Computed values

* monoclinic Pb4BiSbBr2 (space group P2/m): r2SCAN meta-GGA density 7.953 g/cm³, mean distance to the nearest neighbour 3.197 Å, lattice constant a 7.900 Å, lattice constant b 4.629 Å, lattice constant c 8.005 Å, β of the conventional cell 109.8 °
* cubic BaCaTaNbO6 (space group F-43m): r2SCAN meta-GGA density 6.841 g/cm³, mean distance to the nearest neighbour 2.183 Å, lattice constant a 8.100 Å, mean distance from the Ca site to its 12 nearest neighbours 2.864 Å
* Ta3NbW2Ag2 (space group Pmm2): r2SCAN meta-GGA density 14.62 g/cm³, mean distance to the nearest neighbour 2.788 Å, lattice constant a 3.287 Å, lattice constant b 6.577 Å, lattice constant c 6.408 Å, mean distance from the Ag site to its 8 nearest neighbours 2.889 Å
* Nb2SB (space group P63/mmc): DFT (PBEsol) density 6.888 g/cm³, mean distance to the nearest neighbour 2.330 Å, lattice constant a 3.329 Å, lattice constant c 11.49 Å, mean distance from the B site to its 6 nearest neighbours 2.251 Å [experiment: a = 3.335, c = 11.55 Å (293 K, powder XRD)]
* monoclinic BiSbTe3 (space group C2/m): HSE06+D3 density 7.038 g/cm³, mean distance to the nearest neighbour 2.868 Å, lattice constant a 15.38 Å, lattice constant b 4.257 Å, lattice constant c 10.34 Å, β of the conventional cell 95.67 °
* monoclinic CoPdAuAgSn4 (space group Cm): DFT (PBEsol) density 9.825 g/cm³, mean distance to the nearest neighbour 2.630 Å, lattice constant a 12.93 Å, lattice constant b 4.122 Å, lattice constant c 7.180 Å, β of the conventional cell 123.4 °
* rhombohedral Rh3Cu2 (space group R-3m): r2SCAN meta-GGA density 11.14 g/cm³, mean distance to the nearest neighbour 2.578 Å, lattice constant a 2.663 Å, lattice constant c 31.72 Å, mean distance from the Rh site to its 12 nearest neighbours 2.659 Å
* rhombohedral ScTi2FeO6 (space group R3): r2SCAN meta-GGA density 4.547 g/cm³, mean distance to the nearest neighbour 1.969 Å, lattice constant a 5.167 Å, lattice constant c 13.87 Å, mean distance from the Fe site to its 6 nearest neighbours 2.125 Å
* triclinic C10H6Te2 (space group P-1): HSE06+D3 density 2.672 g/cm³, mean distance to the nearest neighbour 1.260 Å, lattice constant a 5.791 Å, lattice constant b 8.154 Å, lattice constant c 10.41 Å, mean distance from the Te site to its 2 nearest neighbours 2.073 Å
* orthorhombic TiCo3Pt5 (space group Imm2): r2SCAN meta-GGA density 15.77 g/cm³, mean distance to the nearest neighbour 2.650 Å, lattice constant a 3.802 Å, lattice constant b 8.145 Å, lattice constant c 8.162 Å, mean distance from the Pt site to its 12 nearest neighbours 2.717 Å
* trigonal W2CoPd2Si4 (space group P3m1): r2SCAN meta-GGA density 9.185 g/cm³, mean distance to the nearest neighbour 2.390 Å, lattice constant a 3.470 Å, lattice constant c 13.04 Å, mean distance from the Pd site to its first shell of neighbours 2.687 Å
* In4AlN3Sb2 (space group Imm2): r2SCAN meta-GGA density 6.078 g/cm³, mean distance to the nearest neighbour 2.351 Å, lattice constant a 3.354 Å, lattice constant b 3.452 Å, lattice constant c 36.42 Å, mean distance from the N site to its 4 nearest neighbours 2.118 Å